Computed values

BaMnSO (space group P2₁/m) by r2SCAN (remark: doubtful) => hole mass (harmonic mean over directions) 3.022 m_e
InGaB₂N₄ (space group Amm2) by vdW-DF-C09 => hole mass (harmonic mean over directions) 0.521 m_e
Lu2CrO6 (space group I-42m) by r²SCAN+rVV10 => hole mass (harmonic mean over directions) 2.180 m_e
HgSb2S4 (space group C2/m) by r2SCAN (remark: doubtful) => hole mass (harmonic mean over directions) 0.852 m_e
Pb3S2Se (space group Cmcm) by OFR2 => hole mass (harmonic mean over directions) 0.301 m_e
Rb3AuI4 (space group Cmmm) by PBEsol => hole mass (harmonic mean over directions) 1.171 m_e, shear modulus (Hill average) 3.06 GPa, Young's modulus (Hill average) 7.97 GPa, Poisson's ratio (Hill average) 0.302, longitudinal speed of sound in a polycrystal 1.598 km/s
MgLaCuP₂ (space group P3m1) by PBEsol => hole mass (harmonic mean over directions) 0.385 m_e, shear modulus (Hill average) 45.13 GPa, Young's modulus (Hill average) 114.6 GPa, elastic constant C11 152.7 GPa, elastic constant C12 46.67 GPa
CsRb2YI6 (space group R3) by r²SCAN+D3(BJ) (remark: doubtful) => hole mass (harmonic mean over directions) 5.291 m_e
BeSnPAs (space group I2₁2₁2₁) by r2SCAN => hole mass (harmonic mean over directions) 0.204 m_e, shear modulus (Hill average) 50.54 GPa, Young's modulus (Hill average) 123.4 GPa, Poisson's ratio (Hill average) 0.221, longitudinal speed of sound in a polycrystal 5.533 km/s
zinc diphosphide (space group I4₁22) by SOGGA => hole mass (harmonic mean over directions) 0.245 m_e [measured: ZnP2 (P21/c): hole mass = 4.27 m_e (along a, exciton reflectivity and transmission spectra)]
KNa₂AuSe₂ (space group Pnnm) by PBEsol (remark: doubtful) => hole mass (harmonic mean over directions) 1.262 m_e
BAl₃P₃As (space group Pmm2) by PBEsol => hole mass (harmonic mean over directions) 0.308 m_e, shear modulus (Hill average) 51.13 GPa, Young's modulus (Hill average) 129.9 GPa, Poisson's ratio (Hill average) 0.270, Vickers hardness (empirical estimate) 7.721 GPa
sodium hexafluorotantalate (space group Fm-3m) by PBEsol (remark: doubtful) => hole mass (harmonic mean over directions) 5.621 m_e
MgZnCd₂Te₄ (space group Amm2) by PBEsol => hole mass (harmonic mean over directions) 0.205 m_e, shear modulus (Hill average) 15.07 GPa, Young's modulus (Hill average) 40.33 GPa, highest zone-centre vibration of the computed cell 256.6 cm⁻¹, energy of mixing from MgZn3Te4 and MgCd3Te4 in the Amm2 structure 5.488 meV/atom, Poisson's ratio (Hill average) 0.338
Al₇P₃As₄ (space group R3m) by GAM => hole mass (harmonic mean over directions) 0.380 m_e
BeZn2CdTe4 (space group P-42m) by PBEsol => hole mass (harmonic mean over directions) 0.222 m_e, shear modulus (Hill average) 23.03 GPa, Young's modulus (Hill average) 59.88 GPa, elastic constant C11 71.15 GPa, elastic constant C12 40.03 GPa